{"formula": "CNiSc", "sg": "P4_2/mmc", "xc": "r2SCAN meta-GGA", "scandium electric field gradient (Vzz) [×10²¹ V/m²]": -1.19, "Sc quadrupolar asymmetry parameter ηQ": 0.00, "magnitude of the Sc quadrupole coupling constant [MHz]": 6.34, "highest zero-field quadrupole resonance frequency of the Sc nuclei [MHz]": 1.36, "nickel electric field gradient (Vzz) [×10²¹ V/m²]": -5.04, "Ni quadrupolar asymmetry parameter ηQ": 0.47}
{"formula": "Na3CrNp2S6", "sg": "C2/m", "xc": "r2SCAN meta-GGA", "chromium electric field gradient (Vzz) [×10²¹ V/m²]": 0.42, "Cr quadrupolar asymmetry parameter ηQ": 0.69, "magnitude of the Cr quadrupole coupling constant [MHz]": 1.52, "highest zero-field quadrupole resonance frequency of the Cr nuclei [MHz]": 0.818}
{"formula": "F6K2NiRh", "sg": "I4/mmm", "xc": "r2SCAN+U", "potassium electric field gradient (Vzz) [×10²¹ V/m²]": 0.43, "K quadrupolar asymmetry parameter ηQ": 0.00, "magnitude of the K quadrupole coupling constant [MHz]": 0.627, "highest zero-field quadrupole resonance frequency of the K nuclei [MHz]": 0.314, "nickel electric field gradient (Vzz) [×10²¹ V/m²]": -4.65, "Ni quadrupolar asymmetry parameter ηQ": 0.00}
{"formula": "BaNb2O6Ta2", "sg": "P4/mmm", "xc": "r2SCAN meta-GGA", "barium electric field gradient (Vzz) [×10²¹ V/m²]": 0.36, "Ba quadrupolar asymmetry parameter ηQ": 0.00, "magnitude of the Ba quadrupole coupling constant [MHz]": 2.07, "highest zero-field quadrupole resonance frequency of the Ba nuclei [MHz]": 1.04, "tantalum electric field gradient (Vzz) [×10²¹ V/m²]": -22.6, "Ta quadrupolar asymmetry parameter ηQ": 0.00}
{"formula": "O3SrZr", "sg": "C2/m", "xc": "r2SCAN meta-GGA", "strontium electric field gradient (Vzz) [×10²¹ V/m²]": 10.6, "Sr quadrupolar asymmetry parameter ηQ": 0.33, "magnitude of the Sr quadrupole coupling constant [MHz]": 78.5, "highest zero-field quadrupole resonance frequency of the Sr nuclei [MHz]": 13.0, "zirconium electric field gradient (Vzz) [×10²¹ V/m²]": -5.65, "Zr quadrupolar asymmetry parameter ηQ": 0.86, "observed": "O3SrZr (Pnma): field gradient asymmetry = 0.62 (for Sr, by nuclear magnetic resonance), quadrupole coupling = 31.2 MHz (for Sr, for ⁸⁷Sr, by nuclear magnetic resonance)"}
{"formula": "MgPt5Sb", "sg": "P4/mmm", "xc": "r2SCAN meta-GGA", "magnesium electric field gradient (Vzz) [×10²¹ V/m²]": -0.16, "Mg quadrupolar asymmetry parameter ηQ": 0.00, "magnitude of the Mg quadrupole coupling constant [MHz]": 0.775, "highest zero-field quadrupole resonance frequency of the Mg nuclei [MHz]": 0.232, "antimony electric field gradient (Vzz) [×10²¹ V/m²]": -1.15, "Sb quadrupolar asymmetry parameter ηQ": 0.00}
{"formula": "Ni6BP2", "sg": "P-62m", "xc": "r2SCAN meta-GGA", "boron electric field gradient (Vzz) [×10²¹ V/m²]": -0.38, "B quadrupolar asymmetry parameter ηQ": 0.00, "magnitude of the B quadrupole coupling constant [MHz]": 0.370, "highest zero-field quadrupole resonance frequency of the B nuclei [MHz]": 0.185, "phosphorus electric field gradient (Vzz) [×10²¹ V/m²]": 2.26, "P quadrupolar asymmetry parameter ηQ": 0.00}
{"formula": "Cs2I5In", "sg": "I4mm", "xc": "r2SCAN+rVV10", "cesium electric field gradient (Vzz) [×10²¹ V/m²]": 1.87, "Cs quadrupolar asymmetry parameter ηQ": 0.76, "magnitude of the Cs quadrupole coupling constant [MHz]": 0.155, "highest zero-field quadrupole resonance frequency of the Cs nuclei [MHz]": 0.031, "indium electric field gradient (Vzz) [×10²¹ V/m²]": 3.85, "In quadrupolar asymmetry parameter ηQ": 0.00}
{"formula": "Rh5V", "sg": "Cmmm", "xc": "r2SCAN meta-GGA", "vanadium electric field gradient (Vzz) [×10²¹ V/m²]": 1.09, "V quadrupolar asymmetry parameter ηQ": 0.67, "magnitude of the V quadrupole coupling constant [MHz]": 1.37, "highest zero-field quadrupole resonance frequency of the V nuclei [MHz]": 0.279}
{"formula": "CNPt2V4", "sg": "P-3m1", "xc": "r2SCAN meta-GGA", "carbon electric field gradient (Vzz) [×10²¹ V/m²]": 0.07, "C quadrupolar asymmetry parameter ηQ": 0.00, "nitrogen electric field gradient (Vzz) [×10²¹ V/m²]": 0.06, "N quadrupolar asymmetry parameter ηQ": 0.00, "magnitude of the N quadrupole coupling constant [MHz]": 0.028, "highest zero-field quadrupole resonance frequency of the N nuclei [MHz]": 0.021}
{"formula": "Fr2N2O5", "sg": "Ima2", "xc": "r2SCAN meta-GGA", "francium electric field gradient (Vzz) [×10²¹ V/m²]": -5.07, "Fr quadrupolar asymmetry parameter ηQ": 0.27}
{"formula": "Cu6F11O", "sg": "P1", "xc": "r2SCAN meta-GGA", "oxygen electric field gradient (Vzz) [×10²¹ V/m²]": -18.2, "O quadrupolar asymmetry parameter ηQ": 0.33, "magnitude of the O quadrupole coupling constant [MHz]": 11.2, "highest zero-field quadrupole resonance frequency of the O nuclei [MHz]": 3.30}
{"formula": "Cs3LaNb2O8", "sg": "P-3m1", "xc": "r2SCAN meta-GGA", "lanthanum electric field gradient (Vzz) [×10²¹ V/m²]": -2.46, "La quadrupolar asymmetry parameter ηQ": 0.00, "magnitude of the La quadrupole coupling constant [MHz]": 12.3, "highest zero-field quadrupole resonance frequency of the La nuclei [MHz]": 2.63, "niobium electric field gradient (Vzz) [×10²¹ V/m²]": -1.05, "Nb quadrupolar asymmetry parameter ηQ": 0.00}
{"formula": "As4PbTe7", "sg": "P-3m1", "xc": "r2SCAN+rVV10", "lead electric field gradient (Vzz) [×10²¹ V/m²]": -2.20, "Pb quadrupolar asymmetry parameter ηQ": 0.00}
{"formula": "At6Fr2GdLi", "sg": "Fm-3m", "xc": "r2SCAN+rVV10", "francium electric field gradient (Vzz) [×10²¹ V/m²]": 0.00, "lithium electric field gradient (Vzz) [×10²¹ V/m²]": 0.00, "gadolinium electric field gradient (Vzz) [×10²¹ V/m²]": 0.00, "astatine electric field gradient (Vzz) [×10²¹ V/m²]": 33.9, "At quadrupolar asymmetry parameter ηQ": 0.00}
{"formula": "AgCm3SnS7", "sg": "P6_3", "xc": "r2SCAN meta-GGA", "silver electric field gradient (Vzz) [×10²¹ V/m²]": 14.3, "Ag quadrupolar asymmetry parameter ηQ": 0.00, "tin electric field gradient (Vzz) [×10²¹ V/m²]": -3.31, "Sn quadrupolar asymmetry parameter ηQ": 0.00}
{"formula": "Ag2CuNpO6", "sg": "C2/m", "xc": "r2SCAN+U", "silver electric field gradient (Vzz) [×10²¹ V/m²]": -7.35, "Ag quadrupolar asymmetry parameter ηQ": 0.70, "copper electric field gradient (Vzz) [×10²¹ V/m²]": -8.83, "Cu quadrupolar asymmetry parameter ηQ": 0.06, "magnitude of the Cu quadrupole coupling constant [MHz]": 47.0, "highest zero-field quadrupole resonance frequency of the Cu nuclei [MHz]": 23.5}
{"formula": "AuCuNa2Te2", "sg": "P-6m2", "xc": "r2SCAN+rVV10", "sodium electric field gradient (Vzz) [×10²¹ V/m²]": 0.08, "Na quadrupolar asymmetry parameter ηQ": 0.00, "magnitude of the Na quadrupole coupling constant [MHz]": 0.211, "highest zero-field quadrupole resonance frequency of the Na nuclei [MHz]": 0.105, "copper electric field gradient (Vzz) [×10²¹ V/m²]": 5.88, "Cu quadrupolar asymmetry parameter ηQ": 0.00}
{"formula": "TlInS2", "sg": "R-3m", "xc": "r2SCAN meta-GGA", "thallium electric field gradient (Vzz) [×10²¹ V/m²]": -9.24, "Tl quadrupolar asymmetry parameter ηQ": 0.00, "indium electric field gradient (Vzz) [×10²¹ V/m²]": 1.92, "In quadrupolar asymmetry parameter ηQ": 0.00, "magnitude of the In quadrupole coupling constant [MHz]": 35.8, "highest zero-field quadrupole resonance frequency of the In nuclei [MHz]": 5.97}
{"formula": "EuNaO12P4", "sg": "P2_1/c", "xc": "r2SCAN meta-GGA", "sodium electric field gradient (Vzz) [×10²¹ V/m²]": 0.69, "Na quadrupolar asymmetry parameter ηQ": 0.69, "magnitude of the Na quadrupole coupling constant [MHz]": 1.73, "highest zero-field quadrupole resonance frequency of the Na nuclei [MHz]": 0.929}
{"formula": "Pd9Pt3Sr", "sg": "C2/m", "xc": "r2SCAN meta-GGA", "strontium electric field gradient (Vzz) [×10²¹ V/m²]": 0.85, "Sr quadrupolar asymmetry parameter ηQ": 0.11, "magnitude of the Sr quadrupole coupling constant [MHz]": 6.30, "highest zero-field quadrupole resonance frequency of the Sr nuclei [MHz]": 1.05}
{"formula": "O2Sb2Sr5", "sg": "Ima2", "xc": "r2SCAN+rVV10", "antimony electric field gradient (Vzz) [×10²¹ V/m²]": -4.95, "Sb quadrupolar asymmetry parameter ηQ": 0.29, "magnitude of the Sb quadrupole coupling constant [MHz]": 65.0, "highest zero-field quadrupole resonance frequency of the Sb nuclei [MHz]": 19.2}
{"formula": "NiV2", "sg": "Fmmm", "xc": "r2SCAN meta-GGA", "vanadium electric field gradient (Vzz) [×10²¹ V/m²]": 1.20, "V quadrupolar asymmetry parameter ηQ": 0.05, "magnitude of the V quadrupole coupling constant [MHz]": 1.51, "highest zero-field quadrupole resonance frequency of the V nuclei [MHz]": 0.324, "nickel electric field gradient (Vzz) [×10²¹ V/m²]": -0.85, "Ni quadrupolar asymmetry parameter ηQ": 0.11}
{"formula": "MgPSeS2", "sg": "C2/m", "xc": "r2SCAN+rVV10", "selenium electric field gradient (Vzz) [×10²¹ V/m²]": 46.6, "Se quadrupolar asymmetry parameter ηQ": 0.13, "sulfur electric field gradient (Vzz) [×10²¹ V/m²]": 18.9, "S quadrupolar asymmetry parameter ηQ": 0.08, "magnitude of the S quadrupole coupling constant [MHz]": 31.6, "highest zero-field quadrupole resonance frequency of the S nuclei [MHz]": 15.8}
{"formula": "Br2F11K", "sg": "I4/mcm", "xc": "r2SCAN meta-GGA", "potassium electric field gradient (Vzz) [×10²¹ V/m²]": 0.67, "K quadrupolar asymmetry parameter ηQ": 0.00, "magnitude of the K quadrupole coupling constant [MHz]": 0.972, "highest zero-field quadrupole resonance frequency of the K nuclei [MHz]": 0.486, "bromine electric field gradient (Vzz) [×10²¹ V/m²]": -12.5, "Br quadrupolar asymmetry parameter ηQ": 0.03}
{"formula": "Ga2MoNb2", "sg": "P4/mbm", "xc": "r2SCAN meta-GGA", "niobium electric field gradient (Vzz) [×10²¹ V/m²]": -1.32, "Nb quadrupolar asymmetry parameter ηQ": 0.64, "magnitude of the Nb quadrupole coupling constant [MHz]": 10.2, "highest zero-field quadrupole resonance frequency of the Nb nuclei [MHz]": 1.64, "molybdenum electric field gradient (Vzz) [×10²¹ V/m²]": 3.11, "Mo quadrupolar asymmetry parameter ηQ": 0.00}
{"formula": "MnRhCu2", "sg": "P4/mmm", "xc": "r2SCAN meta-GGA", "manganese electric field gradient (Vzz) [×10²¹ V/m²]": 2.58, "Mn quadrupolar asymmetry parameter ηQ": 0.00, "magnitude of the Mn quadrupole coupling constant [MHz]": 20.6, "highest zero-field quadrupole resonance frequency of the Mn nuclei [MHz]": 6.17, "rhodium electric field gradient (Vzz) [×10²¹ V/m²]": -5.62, "Rh quadrupolar asymmetry parameter ηQ": 0.00}
{"formula": "CaGe2IrSi", "sg": "I4mm", "xc": "r2SCAN meta-GGA", "calcium electric field gradient (Vzz) [×10²¹ V/m²]": 1.10, "Ca quadrupolar asymmetry parameter ηQ": 0.00, "magnitude of the Ca quadrupole coupling constant [MHz]": 1.08, "highest zero-field quadrupole resonance frequency of the Ca nuclei [MHz]": 0.232, "germanium electric field gradient (Vzz) [×10²¹ V/m²]": 15.3, "Ge quadrupolar asymmetry parameter ηQ": 0.10}
{"formula": "Ba2GeS4", "sg": "Ama2", "xc": "r2SCAN+rVV10", "germanium electric field gradient (Vzz) [×10²¹ V/m²]": 1.66, "Ge quadrupolar asymmetry parameter ηQ": 0.67, "magnitude of the Ge quadrupole coupling constant [MHz]": 7.84, "highest zero-field quadrupole resonance frequency of the Ge nuclei [MHz]": 1.26}
{"formula": "Ca2Co5Ge4", "sg": "Fmmm", "xc": "r2SCAN meta-GGA", "calcium electric field gradient (Vzz) [×10²¹ V/m²]": 1.63, "Ca quadrupolar asymmetry parameter ηQ": 0.49, "magnitude of the Ca quadrupole coupling constant [MHz]": 1.61, "highest zero-field quadrupole resonance frequency of the Ca nuclei [MHz]": 0.337, "germanium electric field gradient (Vzz) [×10²¹ V/m²]": -10.7, "Ge quadrupolar asymmetry parameter ηQ": 0.99}
{"formula": "La2ZnAl3", "sg": "Fmmm", "xc": "r2SCAN meta-GGA", "zinc electric field gradient (Vzz) [×10²¹ V/m²]": 7.48, "Zn quadrupolar asymmetry parameter ηQ": 0.01, "magnitude of the Zn quadrupole coupling constant [MHz]": 22.1, "highest zero-field quadrupole resonance frequency of the Zn nuclei [MHz]": 6.62}
{"formula": "MnOsSb2O6", "sg": "P21/c", "xc": "r2SCAN+U", "manganese electric field gradient (Vzz) [×10²¹ V/m²]": 4.62, "Mn quadrupolar asymmetry parameter ηQ": 0.92, "magnitude of the Mn quadrupole coupling constant [MHz]": 36.8, "highest zero-field quadrupole resonance frequency of the Mn nuclei [MHz]": 9.87, "antimony electric field gradient (Vzz) [×10²¹ V/m²]": -26.5, "Sb quadrupolar asymmetry parameter ηQ": 0.50}